First-principles data

compound & symmetry & case & experiment & method & remark & result \\
\hline
trigonal InGaSTe & #156 & - & - & rev-vdW-DF2 & - & enthalpy of formation -0.41 eV atom⁻¹ \\
trigonal B$_{4}$NP$_{2}$As & #156 & - & - & SG4 & without LO-TO splitting & highest phonon wavenumber at q = 0 (without LO–TO splitting) 946 cm-1 \\
LaLu2TaO7 & Cmcm & +0.75% biaxial strain in the (001) plane & - & GGA-PBEsol & - & average volume per atom 13.3 Å³ per atom \\
Hg2CuTi-type Mn$_{2}$CoGe & - & under biaxial strain of -2.25% in the (001) plane & - & r2SCAN meta-GGA & doubtful: the run may have ended in a false, metastable or unconverged electronic or spin state & mean in-plane stress (negative in compression) -0.177 GPa \\
triclinic C$_{2}$H$_{7}$N$_{3}$O$_{2}$ & #2 & - & - & r²SCAN+D3(BJ) & - & calculated band gap 4.00 eV \\
monoclinic Sr$_{2}$MgNbO$_{6}$ & #12 & - & - & r2SCAN meta-GGA & - & ⟨d⟩ from the Mg site to its 6 NNs 2.037 Å \\
rhombohedral In$_{4}$Al$_{3}$P$_{4}$Sb$_{3}$ & #160 & - & - & GGA-PBEsol & - & enthalpy of formation -0.17 eV atom⁻¹ \\
hexagonal CsGdSe$_{2}$ & #194 & in the unit cell of CsGdS$_{2}$ & - & SOGGA & - & maximum local spin moment 6.780 μB \\
rhombohedral Co$_{3}$Ni$_{2}$AgIn$_{2}$ & #160 & - & - & optB88-vdW & - & density of electronic states g(E) within roughly 0.2 eV on either side of the Fermi level 1.544 states/eV per atom; degree of spin polarisation around E$_{F}$ -70.97 %; maximum local spin moment 1.360 μB \\
ferroelectric orthorhombic HfO$_{2}$ & - & - & HfO2 (P21/c): volume = 11.53 Å³/atom (diffraction) & HSE06 hybrid DFT & - & average volume per atom 10.9 Å³ per atom \\
monoclinic Fe$_{4}$CoSe$_{8}$ & #12 & - & - & HSE06 hybrid DFT & - & calculated band gap 0.00 eV \\
rhombohedral Mn$_{2}$Pt$_{3}$Ni$_{2}$ & #160 & - & - & GGA-PBEsol & - & net spin moment 1.25 μB per atom \\